DFT results

paraelectric barium monoaluminate / r2SCAN+rVV10 / mean atomic volume 14.7 A^3/atom [lab value: volume 14.88 Å³/atom (diffraction)]